Calculated properties

Within optB88-vdW, NaPbSeF (space group P4/nmm) is found to have a volume per atom of 21.9 Å3/atom.
Pd2Al3 (space group #194) (at 6 gigapascals) was studied in r²SCAN, where its volume per atom equals 16.2 Å3/atom.
PbSnSeTe (space group #10) was studied in r²SCAN, where its volume per atom equals 31.2 Å3/atom.
Hf2Fe7 (space group #12) was studied in PET-OMat-S (machine-learned potential), where its volume per atom equals 13.3 Å3/atom.
TiW2Al6 (space group C222) (at 3 GPa) was studied in r²SCAN, where its volume per atom equals 15.3 Å3/atom.
rhombohedral S (space group R-3) was studied in PET-OMAD-S+D3(BJ) (machine-learned potential), where its volume per atom equals 20.0 Å3/atom. When it is measured, the volume is 23.56 Å³/atom (183 K, diffraction).
Within r²SCAN, CmS2 (space group #11) is found to have a volume per atom of 20.8 Å3/atom.
TiTa2Ge2 (space group P4/mbm) was studied in r²SCAN, where its volume per atom equals 16.3 Å3/atom.
wolframite-type MgWO4 (space group #13) (-0.5% strain applied along the [010] axis) was studied in SCAN, where its volume per atom equals 10.8 Å3/atom. In the lab, unstrained MgWO4 (P2/c) shows a volume of 10.98 Å³/atom (diffraction).
Within vdW-DF2, ScInS2 (space group #160) (at 2 gigapascals) is found to have a volume per atom of 24.0 Å3/atom.
Hf3ZrSb2As2 (space group #156) was studied in r²SCAN, where its volume per atom equals 21.8 Å3/atom.
Within HSE, MgNi2 (space group Pnma) is found to have a volume per atom of 12.4 Å3/atom. In experiments on MgNi2 (P63/mmc), the volume is 13.29 Å³/atom (diffraction).